Calculated properties

PBEsol predicts that the magnesium indium tin arsenide MgIn₂SnAs₄ (I4̄2m, No. 121) has an average volume per atom of 27.8 Å^3/atom. PET-OMAD-S (machine-learned potential) predicts that ZrTaMoSi6 (P2) has an average volume per atom of 14.5 Å^3/atom. optB86b-vdW gives intermetallic MoVIr₂ (P4/mmm, No. 123) an average volume per atom of 14.3 Å^3/atom. optB86b-vdW predicts that LaNbGe (P4/nmm) has an average volume per atom of 23.2 Å^3/atom. PBEsol predicts that Eu₂O₂Se (P3̄m1, No. 164) (-1% uniaxial deformation along [112̄0]) has an average volume per atom of 17.9 Å^3/atom. optB88-vdW predicts that the manganese aluminum gallium nitride Mn₆AlGaN₂ (Fm3̄m, No. 225) has an average volume per atom of 10.7 Å^3/atom. PET-OMat-S (machine-learned potential) gives intermetallic Pt₅Ni (P4/mmm, No. 123) an average volume per atom of 14.8 Å^3/atom. vdW-DF3-opt1 gives intermetallic ZnAg (P4/nmm, No. 129) an average volume per atom of 15.4 Å^3/atom. Experiment gives ZnAg (Pm-3m) a volume of 15.72 Å³/atom (diffraction). LDA gives Cd₂OS (P3m1, No. 156) (pressure: 2 GPa) an average volume per atom of 19.3 Å^3/atom. PBEsol gives PbCdAgNaO₄ (I4̄, No. 82) an average volume per atom of 16.6 Å^3/atom. r2SCAN predicts that α-Li₂O (-1% uniaxial deformation along [001]) has an average volume per atom of 7.9 Å^3/atom. In the lab, unstrained Li2O (Fm-3m) shows a volume of 8.19 Å³/atom (diffraction). HSE06 gives intermetallic NbMo₃Pd₈ (C2/m, No. 12) an average volume per atom of 14.8 Å^3/atom. PBEsol gives the rubidium magnesium thallium fluoride RbMgTlF₄ (I4mm, No. 107) (+2.4% biaxial strain parallel to (001)) an average volume per atom of 16.7 Å^3/atom. r²SCAN+SOC gives the molybdenum sulfide MoS₃ (Imma, No. 74) an average volume per atom of 19.3 Å^3/atom. HISS predicts that TiNbAl (P63/mmc) has an average volume per atom of 16.4 Å^3/atom. MS1 predicts that intermetallic V₇Pt (I4/mmm, No. 139) has an average volume per atom of 13.3 Å^3/atom.